DFT results

* Y3Zr2N4 in P-3m1: LAK V/N 15.7 Å³/atom
* Al2GeS in I-42d: r2SCAN calculated band gap 1.48 eV
* ordered TiPtGe0.5Si0.5 in R3m: PBEsol (remark: doubtful) static dielectric constant κ 23.5
* ordered Cd0.5Mg0.5S0.5Se0.5 in Cm: TM calculated band gap 1.85 eV
* MgIrZn in Amm2: PET-MAD-S 1.6 (machine-learned potential) V/N 14.6 Å³/atom
* NbCu2 in P6/mmm, at 12 GPa: MS0 calculated band gap 0.00 eV
* CaCd2ZnSe4 in R3m, at 4 GPa: LDA V/N 25.6 Å³/atom
* Ti2WAl3 in Cmmm: PBEsol compression modulus 143 GPa
* CeAu2Al in Fm-3m: PBEsol (remark: doubtful) total magnetic moment per atom 0.06 μ_B/atom
* PdAlO2 in R-3m: rVV10 formation energy -2.20 eV atom⁻¹
* SrAuSb in P-6m2, uniaxial strain ∥ [11-20]: -1.6%: MACE-MPA-0 (machine-learned potential) V/N 28.6 Å³/atom; vs experiment: unstrained SrAuSb (P63/mmc): volume = 27.40 Å³/atom (diffraction)
* rhombohedral potassium metaniobate, +0.8% equibiaxial strain in (11-20): MS0 energy relative to the unstrained structure 0.906 meV atom⁻¹, ⟨σ∥⟩ (tension positive) 1.700 GPa
* Pt3Hg2 in P-3m1: SevenNet-l3i5 (machine-learned potential) formation energy 0.10 eV atom⁻¹
* ordered GeS0.5SeTe0.5 in P3m1: r2SCAN+rVV10 lowest zone-centre optic mode frequency (negative when imaginary) 23.74 cm-1
* ordered Ga0.5Al1.5NP in Cmm2: HSE06 V/N 14.9 Å³/atom
* LaPdGaAl2 in Imm2: MACE-MPA-0 (machine-learned potential) compression modulus 79 GPa
* hcp elemental rhodium: PET-OMAD-S (machine-learned potential) (remark: without LO-TO splitting) ω_max(Γ) 244 cm-1
* W2IrNi in P4/mmm: WC formation energy -0.12 eV atom⁻¹
* Pb3SrO4 in Cmmm: HSE06 mass density 9.130 g/cm³, nearest-neighbor distance averaged over all atoms 2.575 Å, unit cell dimension a 7.367 Å, cell length b 10.39 Å, lattice constant c 3.674 Å, mean separation ⟨d⟩ between lead and its 6 closest neighbors 2.616 Å
* VMoGe4 in C2/m: SevenNet-0 (machine-learned potential) Hill-averaged shear modulus GH 44.96 GPa, E_VRH 122.5 GPa, Poisson's ratio νH in the Hill approximation 0.363, vL (polycrystal) 5.121 km s⁻¹, polycrystalline transverse sound velocity 2.377 km s⁻¹, θD^el 321.7 K
* Ge3Al5 in Cmmm: HISS+SOC (remark: doubtful: it relaxed to a cell whose proportions differ from the given one's by over 8%) calculated band gap 0.00 eV
* Mg2CdN2 in C2/m: r2SCAN mass density 4.326 g/cm³, nearest-neighbor distance averaged over all atoms 2.076 Å, unit cell dimension a 11.39 Å, cell length b 3.865 Å, lattice constant c 7.657 Å, angle between the a and c axes of the conventional cell 120.5 °
* CaMg2Te3 in C2/m: r2SCAN maximum zone-centre phonon frequency ω_max of the modelled cell 265.4 cm-1
* ordered Hg0.25Cd0.75S0.25Te0.75 in R3m: r2SCAN calculated lowest direct band-gap energy E_dir 0.216 eV
* Ba3Sr in Fm-3m: PET-OMat-S (machine-learned potential) formation energy 0.00 eV atom⁻¹
* YHf2N3 in P-3m1, +1% uniaxial strain along [0001]: HSE06 mean density of states in a window of roughly ±0.2 eV centred on EF 0.211 states/eV per atom, energy relative to the unstrained structure 1.564 meV atom⁻¹, applied uniaxial stress (σ > 0 for tension) 4.110 GPa
* MgGeZn2S4 in Pmm2: TASK hole effective mass (harmonic mean over directions) 0.853 m_0
* ordered MgTe0.25Se0.75 in Pm-3m, +1% equibiaxial strain in (111): mBEEF V/N 22.1 Å³/atom
* MgZr2 in C2/m: r2SCAN V/N 23.5 Å³/atom
* Ba2ScFeO6 in Fm-3m: r2SCAN+SOC (remark: not the ground state) total magnetic moment per atom 0.30 μ_B/atom
* YScAg2S4 in Cmm2: LDA hole effective mass (harmonic mean over directions) 0.554 m_0, maximum zone-centre phonon frequency ω_max of the modelled cell 330.2 cm-1
* Ag3Ga3S3Te2Se in P31m: r2SCAN+D3(BJ) formation energy -0.16 eV atom⁻¹